Simulation summary

According to r²SCAN, vacancy-ordered double perovskite Cs2SnCl6 (space group Fm-3m) (-3% biaxial strain in the (110) plane, other dimensions held) has a theoretical band gap of 3.0 eV. Experimentally, unstrained Cs2SnCl6 (vacancy-ordered double perovskite, Fm-3m) has a band gap of 3.9 eV. At the GGA-PBE level, wurtzite BN (+1.5% (0001) biaxial strain) (remark: without LO-TO splitting) shows a top optical phonon of 1092 cm-1. In experiments on unstrained BN (hexagonal, AA' stacking, P63/mmc), the highest zone-centre phonon is 1367 cm⁻¹ (infrared spectroscopy).